DFT results

## HfTiO4 (P2_1), (001) facet, 15.2 Å thick
GGA-PBE results
CBM depth below vacuum: 1.19 eV

## In2GaAlAs3P (Cm), (010) facet, 10.3 Å thick
GGA-PBE results
CBM depth below vacuum: 4.04 eV

## InGaAlAs3 (P3m1), (11-20) surface, 4.2 Å film
r2SCAN meta-GGA results
CBM depth below vacuum: 3.56 eV

## InGaSb2 (P3m1), (11-20) facet, 8.9 Å thick
GGA-PBEsol results
CBM depth below vacuum: 3.88 eV

## rhombohedral GeSe, (11-20) facet, 21.5 Å thick
GGA-PBEsol results
CBM depth below vacuum: 4.27 eV
lab value: GeSe (Pnma): electron affinity = 4.27 eV (ionisation energy less the band gap)

## CaH4CdO4, freestanding sheet
HSE06@PBE results
CBM depth below vacuum: 1.48 eV

## KNa2Cl3 (Immm), (010) surface, 14.8 Å film
WC results
CBM depth below vacuum: 1.02 eV

## Zn2SSe (Pmc2_1), (010) facet, 6.8 Å thick
PBE0@PBE results
CBM depth below vacuum: 3.23 eV

## Al2NP (P3m1), (11-20) facet, 15.7 Å thick
GGA-PBE results
CBM depth below vacuum: 4.41 eV

## tetragonal ZrO2, (100) facet, 9.1 Å thick
r2SCAN+rVV10 results
CBM depth below vacuum: 1.98 eV
lab value: ZrO2 (phase not stated): electron affinity = 2.07 eV

## Si3C2Ge (C2), (100) facet, 15.2 Å thick
GGA-PBE results
CBM depth below vacuum: 4.69 eV

## CuYOS (R3m), (11-20) facet, 9.5 Å thick
WC results
CBM depth below vacuum: 2.52 eV

## BiSeI (Pnma), (010) facet, 8.4 Å thick
GGA-PBE results
CBM depth below vacuum: 3.82 eV
lab value: BiSeI (Pnma): electron affinity = 4.1 eV (film, UPS ionisation energy minus the measured optical gap)

## matlockite-type SrFCl (P4/nmm), (100) surface, 10.4 Å film
GGA-PBE results
CBM depth below vacuum: 1.44 eV

## GeSiO4 (Pmn2_1), (100) facet, 5.6 Å thick
GGA-PBEsol results
CBM depth below vacuum: 5.28 eV

## InAs, film with its surfaces parallel to the (110) planes, ca. 11 Å thick
GGA-PBEsol results
CBM depth below vacuum: 4.22 eV

## Al5GaN6 (P31m), (10-10) surface, 14.1 Å film
PBEsol+D3 results
CBM depth below vacuum: 2.93 eV

## Sn2SSe3 (C2/m), sheet, 1 layer
rSCAN results
CBM depth below vacuum: 5.29 eV

## β-Si3N4, (0001) facet, 7.3 Å thick
AM05 results
CBM depth below vacuum: 3.86 eV
lab value: Si3N4 (amorphous): electron affinity = 2.1 eV

## rutile TiO2, (001) facet, 7.3 Å thick
GGA-PBEsol results
CBM depth below vacuum: 4.00 eV
lab value: TiO2 (rutile, P42/mnm): electron affinity = 4 eV (single crystal, vacuum-reduced n-type, derived using Au work function 4.9 eV, Au Schottky barrier height)

## ScCl3 (R-3), sheet, 2 layers
r2SCAN+D3(BJ) results
CBM depth below vacuum: 4.21 eV

## BaAl2Te4 (I422), (100) surface, 4.2 Å film
GGA-PBEsol results
CBM depth below vacuum: 3.22 eV

## WMoSe4 (Pmmn), freestanding sheet, thickness 1 layer
HSE06@PBE results
CBM depth below vacuum: 3.28 eV

## CaFCl (P6_3/mmc), (11-20) facet, 5.9 Å thick
PBE+D3(BJ) results
CBM depth below vacuum: 1.15 eV